DFT results

Compound & Space group & Method & Remark & Average volume per atom [A^3/atom] & experiment \\
\hline
LaLu3Al4O12 & Im-3m, #229 & MACE-MPA-0 (machine-learned potential) & - & 10.1 & - \\
SrNbO3 & R-3m & MACE-MPA-0 (machine-learned potential) & - & 13.6 & SrNbO3 (Pnma): volume = 13.07 Å³/atom (diffraction) \\
AsP3 & Pm, #6 & rVV10 & - & 20.9 & - \\
HfPdAs & P-62m, #189 & r2SCAN & - & 17.0 & - \\
CsGaBiH & P3m1, #156 & HSE06 & - & 30.2 & - \\
Al6NP3As2 & Pm, #6 & PET-MAD-S 1.6 (machine-learned potential) & - & 19.2 & - \\
SrZnOTe & Cmc21 & PBEsol & - & 23.1 & - \\
1T-titanium(IV) telluride & P-3m1, #164 & rev-vdW-DF2 & - & 26.5 & volume = 26.76 Å³/atom (diffraction) \\
PuB2C & R-3m, #166 & PBEsol & - & 10.9 & - \\
MgCdZn2Te4 & R3m, #160 & PET-OMat-S (machine-learned potential) & - & 32.5 & - \\
In6N5As & P31m & MACE-MPA-0 (machine-learned potential) & - & 17.8 & - \\
Co6BSiGe & P-6, #174 & r2SCAN & doubtful & 10.4 & - \\